First-principles data

A freestanding sheet of Bi₅SbSeTe₈ (+1.5% uniaxial strain along the shortest lattice vector, other dimensions fixed) was studied in PBE0@PBE, where its computed smallest direct gap equals 2.010 eV.
hexagonal Y₂CdSe₄ (space group P-6m2) (under 1.5 GPa) was studied in GLLB-SC, where its computed smallest direct gap equals 2.537 eV.
Within PBE, a sheet of AgPb4O4Cl (+0.5% biaxial strain in its plane) is found to have a computed smallest direct gap of 2.930 eV.
Within HSE06@PBE, monoclinic ordered Mg₀.₂₅Zn₀.₇₅O (space group Cm) is found to have a computed smallest direct gap of 3.119 eV. When Mg0.25Zn0.75O (alloy, wurtzite, P63mc) is measured, the band gap is 3.8 eV (film, 300 K, optical absorption).